DFT results

| Compound | Symmetry | System | Theory | Remark | Result | experiment |
|---|---|---|---|---|---|---|
| Si5CGe4 | R3m | - | PET-OMAD-S (machine-learned potential) | - | formation energy 0.24 eV/atom | - |
| InGaSb2 | P1 | Se substituting for Sb (next to 2 Ga and 2 In), 1 in 18 | r²SCAN | doubtful: it includes the strain energy of another functional's geometry | substitution energy -0.28 eV | - |
| ZnSnS2 | R3m | sheet, 4 layers | rev-vdW-DF2 | doubtful | ionization energy 5.50 eV | - |
| ordered Ta0.8Nb0.2C | C2/m | (100) facet, 4.6 Å film | GGA-PBE | - | density of states within about 0.2 eV of the Fermi level 0.461 states/eV per atom | - |
| InGaAsSb | R3m | neutral Sb-on-Ga antisite, 52-atom cell | DFT-LDA | - | density of states within about 0.4 eV of the Fermi level 0.136 states/eV per atom | - |
| HfP | Fm-3m | (001) surface, 15.7 Å film | GGA-PBE | - | density of states within about 0.2 eV of the Fermi level 0.401 states/eV per atom | - |
| ordered In0.75Ga0.25Te | I-42m | - | HSE | - | theoretical band gap 0.00 eV | - |
| ε-Ag3Sn | Pmmn | Zn_Ag (site 2 of 2), 1 in 24 | r²SCAN | doubtful: it includes the strain energy of another functional's geometry | substitution energy 0.25 eV | - |
| AlGaAs2 | Cm | (010) surface, 9.9 Å film | rSCAN | - | electron affinity 3.90 eV | - |
| bismuth tellurium chloride | P63mc | 2D sheet, 3 layers | PBE+D3(BJ) | - | cleavage energy 0.39 J/m2 | - |
| ZrSn2GeO8 | I-4 | - | GGA-PBEsol | - | formation energy -2.12 eV/atom | - |
| ordered Hf0.6Zr0.4N | R-3m | - | GGA-PBEsol | - | lattice constant a 3.196 Å; lattice constant c 39.22 Å | - |
| FeCo3 | P4/mmm | neutral Co_Fe, 32-atom cell, Co-rich | r²SCAN | doubtful: it includes the strain energy of another functional's geometry | formation energy -0.22 eV | - |
| VCrAs2 | Pmc21 | (010) facet, 12.3 Å film | r²SCAN | - | surface energy 2.22 J/m2 | - |
| rock-salt ZrN | Fm-3m | (001) surface, 6.8 Å film | BLYP | - | work function 2.03 eV | ZrN (Fm-3m): work function = 3.9 eV |
| WMo4 | Fmmm | (010) surface, 4.4 Å film | EAM (force field) | - | surface energy 2.24 J/m2 | - |
| BiSbSeTe2 | - | 2D sheet | vdW-DF-cx | - | ionization energy 5.32 eV | - |
| KO3Br | R3m | (11-20) facet, 15.1 Å film | HSE | - | theoretical smallest direct gap 5.639 eV | - |
| TiCuAl2 | Imm2 | (100) facet, 5.5 Å film | EAM (force field) | - | surface energy 1.36 J/m2 | - |
| Zn2CdHg3Te6 | Cm | - | r2SCAN+D3(BJ) | doubtful: it includes the strain energy of another functional's geometry | energy of mixing from ZnHgTe2 and CdHgTe2 in the Cm structure 7.791 meV/atom | - |
| YScPt2Bi2 | P-4m2 | Sn_Bi (site 2 of 2), 1 in 8 | r²SCAN | - | substitution energy -0.36 eV | - |
| Hf3Co2Ge3 | Cmcm | (001) facet, 19.7 Å film | GGA-PBEsol | - | surface energy 1.92 J/m2 | - |
| CdZnTe2 | P3m1 | (11-20) surface, 6.6 Å film | r²SCAN | - | theoretical band gap 2.31 eV | - |
| BiSbSe2Te | R3m | 2D sheet, 1 layer | DFT-LDA | - | theoretical band gap 0.81 eV | bulk BiSbSe2Te (phase not stated): band gap = 0.3 eV (single crystal, approximate, bulk gap of topological insulator) |
| ThFe4Al8 | C2/m | neutral Fe_Al (14-fold site), 26-atom cell, from the pure elements | MACE-MPA-0 (machine-learned potential) | - | formation energy 0.86 eV | - |
| CoCu | C2/m | (100) surface, 8.2 Å film | GGA-PBE | - | net magnetic moment 0.85 μB/atom | - |
| α-trisilicon tetranitride | P31c | - | r2SCAN+D4 | doubtful: it includes the strain energy of another functional's geometry | formation energy -1.38 eV/atom | formation enthalpy = -828.7 kJ/mol, or -1.227 eV/atom (powder, 298.15 K, fluorine combustion calorimetry) |
| BaPbTi2O6 | I4mm | - | GGA-PBEsol | - | hole mass (harmonic mean over directions) 0.853 m_e | - |
| wurtzite cadmium(II) telluride | - | (10-10) facet, 8.1 Å film | WC | - | ionization energy 5.38 eV | CdTe (F-43m): ionisation energy = 5.9 eV (photoemission threshold) |
| ThPb | R-3m | - | r²SCAN | - | lattice constant a 3.535 Å; lattice constant c 16.83 Å; density 12.02 g/cm³; mean distance to the nearest neighbour 3.469 Å; shortest distance between two atoms 3.469 Å | ThPb (tetragonal, related to α-ThSi2, I41/amd): density = 12.51 g/cm³ (X-ray density, X-ray powder diffraction) |
| Ag | Im-3m | - | SevenNet-l3i5 (machine-learned potential) | - | volume 18.2 Å³/atom | Ag (Fm-3m): volume = 17.05 Å³/atom (293 K, diffraction) |
| BiTeI | P3m1 | sheet, 1 layer | r2SCAN+D3(BJ) | doubtful | ionization energy 5.81 eV | - |